Computed values

Formula, expt., Method, Remark, Result
"In0.1875Al0.125Ga0.6875As/Al0.1875Ga0.8125As0.875P0.125 heterojunction, coherently strained to (001)-oriented GaAs", -, HSE06 with spin–orbit coupling, -, electron barrier from the first layer into the second 0.246 eV; hole barrier from the first layer into the second 0.160 eV; computed first layer's gap 1.23 eV; computed second layer's gap 1.64 eV
a-ZrO2 with a SbZr overlayer, -, r2SCAN with HSE06 band edges, a learned potential made the glass; doubtful, hole barrier 4.05 eV
"SrCO3(001) on Ba3Nb2O8(01-12), lattice match 2", -, r2SCAN+rVV10, -, work of separation 0.838 J/m²; shortest distance across 2.30 Å; interface dipole -0.768 eV
pyrochlore Y2Ti2O7, "bulk modulus = 170.7 GPa (single crystal, resonant ultrasound spectroscopy)", DFT (r2SCAN), -, bulk modulus 204 GPa
"HgxCd1−xTe (x = 0.3125)/HgxCd1−xTe (x = 0.5) heterojunction, coherently strained to (001)-oriented CdTe", -, HSE06 with spin–orbit coupling, -, electron barrier from the first layer into the second -0.183 eV; hole barrier from the first layer into the second -0.0870 eV; computed first layer's gap 0.696 eV; computed second layer's gap 0.425 eV
LaMg(100) on LiF(100), -, r2SCAN+rVV10, -, shortest distance across 2.30 Å; interface dipole 1.77 eV
MoSe2(0001)/K2O(111) heterojunction, -, r2SCAN+rVV10 with HSE06 band edges, -, valence offset (film less substrate) -0.380 eV; conduction offset (film less substrate) -2.19 eV
HfB2(10-11) on InSb(110), -, r2SCAN+rVV10, this method failed a lab check: work of separation, work of separation 1.59 J/m²
TaC/InP(110), -, DFT (r2SCAN), -, interface energy 0.932 J/m²
Cr(110)/Ta2O5(100) (B-type pentoxide type) stack, -, r2SCAN+rVV10 with HSE06 band edges, -, electron barrier 0.930 eV
WN(10-10) on Sc2Te3(001), -, r2SCAN+rVV10, this method failed a lab check: work of separation, work of separation 0.424 J/m²
"Ge/Si1−xGex (x = 0.125) heterojunction, coherently strained to (001)-oriented Ge", -, HSE06 with spin–orbit coupling, -, electron barrier from the first layer into the second -0.674 eV; hole barrier from the first layer into the second 0.452 eV; computed first layer's gap 0.716 eV; computed second layer's gap 0.494 eV